Simulation summary

Tb2CrSbO7 (space group Imma), U: 5, valence: 3
functional: r2SCAN+U, with Tb³⁺ and U = 5 eV
r2SCAN+U bandgap with 4f electrons treated as valence: 2.20 eV

Fe2O2(TeO3) (space group P2_1/c)
functional: r2SCAN+U
bulk elastic modulus: 102 GPa

SrSbSe2F (space group P4/nmm)
functional: vdW-DF3-opt2
magnetic moment: 0.00 μ_B/atom

La2SnS5 (space group Pbam)
functional: r2SCAN+rVV10
crystal density: 5.14 g/cm^3
decomposition energy (negative if stable): -30 meV atom⁻¹
cohesive energy (E_coh): 5.24 eV/atom

CePd2As2 (space group I4/mmm)
functional: DFT-r2SCAN
cell volume per atom: 19.2 Å³/atom

Mn2FeSbO6 (space group P21/c)
functional: r2SCAN+U
magnetic moment: 0.00 μ_B/atom
measured: Mn2FeSbO6 (ilmenite-type, Fe/Sb disordered, R-3): saturation moment per atom 0.435 μB (ceramic, 10 K, SQUID magnetometry)

Sb(PO4)(OH) (space group P-1)
functional: DFT-r2SCAN
bulk elastic modulus: 44 GPa

Li11Nb12O36 (space group P1)
functional: DFT-r2SCAN
shear modulus of elasticity: 66 GPa
Young's modulus: 164 GPa

BaLaTe4(100) surface (space group C2/m)
functional: DFT-r2SCAN
E_vac − EF: 4.64 eV

Sc4Bi3Te (space group P6_3/mmc)
functional: r2SCAN+rVV10
magnetic moment: 0.00 μ_B/atom

Sr3(BO3)As (space group P6_3/mmc)
functional: evGW0 from r2SCAN
Eg^dir (evGW₀): 3.77 eV

Tl2BeGeTe4 (space group I-42m)
functional: r2SCAN+rVV10
crystal density: 7.04 g/cm^3
decomposition energy (negative if stable): 19 meV atom⁻¹
cohesive energy (E_coh): 3.12 eV/atom

Nb4W3 (space group R-3m)
functional: DFT-r2SCAN
magnetic moment: 0.00 μ_B/atom

Zr6Ru7Ga16 (space group Fm-3m), (111) surface
functional: DFT-r2SCAN
surface energy per unit area: 1.62 J m-2

chalcopyrite MgSiP2, neutral vacant Mg site, at the Mg-rich extreme
functional: DFT-r2SCAN
formation energy: 4.29 eV

Cu5Au4Al(10-2) surface (space group P-1)
functional: DFT-r2SCAN
surface energy per unit area: 1.15 J m-2